DFT results

PBEsol predicts that Rb2MoWCl12 [R-3m, no. 166] ((0001) plane strained biaxially by +1.5%) has a magnetic moment per atom of 0.12 μB/atom.
G0W0+BSE gives Al3NO7 [R3m] a ground-state direct-exciton binding energy of 3.089 eV, a first bright exciton energy E_X of 4.921 eV and a n(589 nm) with excitonic effects of 1.641.
LDA predicts that U2OsC2 [I4/mmm, no. 139] has an electronic DOS in a window of about ±0.2 eV centered on the Fermi energy of 1.546 states/eV per atom and a largest local spin magnetic moment μ_spin of 0.000 μ_B.
r2SCAN+rVV10 predicts that C14H10N4O4 [P-1, no. 2] (pressure: 0.5 GPa) has a V/N of 9.6 Å³ per atom. Experiment gives C14H10N4O4 (P-1) at ambient pressure a volume of 10.53 Å³/atom (298 K, diffraction).
r2SCAN gives SnPbMg2Se2Te2 [P3m1, no. 156] ((0001) plane strained biaxially by -2%) an electron band mass of 0.44 m0.
MACE-MPA-0 (machine-learned potential) predicts that Ni4Cu5Sn3 [P3m1, no. 156] has a V/N of 13.7 Å³ per atom.
r2SCAN predicts that Fe5Si [P-62m, no. 189] ((0001) plane strained biaxially by +0.5%) (remark: doubtful) has an energy difference ΔE with respect to the unstrained lattice of 0.561 meV/atom and an average in-plane stress (tensile positive) of 1.371 GPa.
LDA gives HfSn2Te6 [C2/m, no. 12] (remark: doubtful) an electronic DOS in a window of about ±0.2 eV centered on the Fermi energy of 0.535 states/eV per atom.
r2SCAN gives GaAuTe2 [R-3m] (on the lattice of ScAuTe2) an electronic DOS in a window of about ±0.2 eV centered on the Fermi energy of 0.548 states/eV per atom and a Fermi-surface average of v_F of 7.716 10⁵ m/s.
PBEsol+D3(BJ) predicts that Pb3STe2 [P3m1] has an electron band mass of 0.32 m0.
r2SCAN gives ZrPt6Al [P4/mmm, no. 123] an elastic stiffness coefficient c33 of 337.1 GPa, an elastic stiffness coefficient c44 of 119.2 GPa, a ν_VRH of 0.328, a polycrystalline longitudinal sound velocity of 4.620 km s⁻¹, an aggregate shear-wave velocity V_S of 2.338 km s⁻¹ and a θ_D from elastic constants of 312.9 K.
r2SCAN predicts that AgHgInTe3 [Cm] (Cm order with 57% unlike pairs) has a V/N of 34.7 Å³ per atom.
r2SCAN+SOC gives Sc2SbSe [R-3m, no. 166] an electronic DOS in a window of about ±0.2 eV centered on the Fermi energy of 0.477 states/eV per atom and a Fermi-surface average of v_F of 5.016 10⁵ m/s.
PBEsol predicts that RhCoPtAl [Pmmm, no. 47] (↑↑↓) has a magnetic moment per atom of 0.16 μB/atom.
HSE06 predicts that Sr4Ag3Sn [Pmm2, no. 25] has a calculated energy band gap of 0.00 eV.
LDA predicts that AuInSe2 [R-3m] has an electronic DOS in a window of about ±0.2 eV centered on the Fermi energy of 0.099 states/eV per atom.
HSE06 gives Pb3Mg2S5 [C2/m, no. 12] a ⟨d⟩ from the Mg site to its 6 NNs of 2.745 Å.
r2SCAN-L predicts that CdHg2Zn2S5 [R3m] (at 4 GPa) has a calculated minimum direct band gap of 0.630 eV.
PBEsol predicts that ordered Sn3Te0.5Se0.5 [Pmm2, no. 25] ((010)-plane biaxial strain: +1.6%, cell clamped out of plane) has an average in-plane stress (tensile positive) of 1.900 GPa.
PET-OMat-S (machine-learned potential) gives Ti3Ni4Ge4 [Immm] a shear modulus (VRH average) of 68.27 GPa, a modulus of elasticity (Hill average) of 178.3 GPa, a ν_VRH of 0.306, a polycrystalline longitudinal sound velocity of 5.818 km s⁻¹, an aggregate shear-wave velocity V_S of 3.078 km s⁻¹ and a θ_D from elastic constants of 424.9 K.
TASK gives indium monosulfide [Pnnm, no. 58] ([010]–[100] shear strain: +3.38%) a median energy of optical transitions of 5.569 eV.
r2SCAN gives ReMo3O12 [Im-3m, no. 229] a V/N of 13.6 Å³ per atom.
PBEsol predicts that Fe4CoNi2 [Fmm2, no. 42] ((001) plane strained biaxially by +3%) has a V/N of 11.3 Å³ per atom.
PET-OMat-S (machine-learned potential) predicts that FeCoPd4 [P2_1/m, no. 11] has a frequency of the lowest Γ-point optical mode (negative values denote imaginary frequencies) of 50.59 cm-1.